Calculations on SrBa5Se2Te4 (space group No. 12) with PBEsol yield a volume per atom of 39 Å3/atom. With PET-OMat-S (machine-learned potential), we obtain for AlGa3InN5 (space group No. 160) (-1.6% biaxial strain in the (0001) plane) a frequency of the lowest Γ-point optical mode (negative values denote imaginary frequencies) of 68.29 1/cm. Calculations on InBa2O3Br (space group No. 129) with r2SCAN yield a unit-cell edge length a of 4.261 Å, a unit-cell parameter c of 15.61 Å, a mass density of 6.064 g/cm3, a nearest-neighbor distance averaged over all atoms of 2.437 Å, a min. In–1NN distance of 2.087 Å and a first-shell In bond distance (max.) of 2.159 Å. With PET-OMat-S (machine-learned potential), we obtain for Zr4Pt3NiGe4 (space group R3m) a ΔEf of -0.9 eV atom⁻¹. With rigid-ion Morse (force field), we obtain for NiMgO2 (space group No. 141) (+2% biaxial strain in the (001) plane) (remark: not the ground state) a frequency of the lowest Γ-point optical mode (negative values denote imaginary frequencies) of 171.8 1/cm. With rVV10, we obtain for GaAuSSe (space group No. 186) (on the lattice of InGaSSe) (remark: without LO-TO splitting) a highest Γ-point phonon frequency of 269 1/cm. Calculations on RuW2Ta (space group No. 6) with PET-OMAD-S (machine-learned potential) yield a VRH shear modulus G of 100.4 GPa, a Young's modulus (Voigt–Reuss–Hill average) of 268.4 GPa, a polycrystalline Poisson's ratio ν (Hill average) of 0.337, a polycrystalline P-wave velocity of 4.853 km s⁻¹, a polycrystalline shear wave velocity of 2.409 km s⁻¹ and a Debye temperature (elastic) of 322.2 K. Calculations on Ga2CuLiSeS3 (space group No. 1) with HSEsol yield a calculated electronic band gap of 2.8 eV. Calculations on Mn2FeNi (space group Pmm2) with SG4 yield a volume per atom of 10 Å3/atom. With Tersoff (force field), we obtain for 2H-germanium (+4.5% shear strain between [0001] and [11-20]) (remark: without LO-TO splitting) a highest Γ-point phonon frequency of 339 1/cm. When unstrained Ge (4-layer polytype, P63/mmc) is measured, the highest zone-centre phonon is 299 cm⁻¹ (powder, Raman). With r2SCAN+D3(BJ), we obtain for ordered Zr3Se0.5S1.5 (space group No. 38) a mass density of 6.093 g/cm3, a nearest-neighbor distance averaged over all atoms of 2.645 Å, a unit-cell edge length a of 5.044 Å, a cell length b of 5.044 Å, a unit-cell parameter c of 15.48 Å and an avg. distance from Se to its 5 NNs of 2.718 Å. Calculations on Hg2KBSe2S2 (space group No. 31) (on the lattice of AgHg2BSe2S2) with SevenNet-l3i5 (machine-learned potential) (remark: doubtful: this method may have relaxed the cell to another structure than the given one; without LO-TO splitting) yield a highest Γ-point phonon frequency of 578 1/cm. With HISS+SOC, we obtain for GaPtZr (space group No. 194) a volume per atom of 17 Å3/atom. Calculations on PoGa2Te4 (space group No. 87) with LDA yield an electron effective mass m* of 0.16 m_e. Calculations on GaAlIn4N6 (space group No. 6) with vdW-DF-C09 (remark: doubtful: it includes the strain energy of another functional's geometry) yield a ΔEf of -0.5 eV atom⁻¹. Calculations on inverse Heusler SnRuMn2 (-1.5% biaxial strain in the (111) plane) with r2SCAN yield a magnetic moment of 2.0 μB per atom.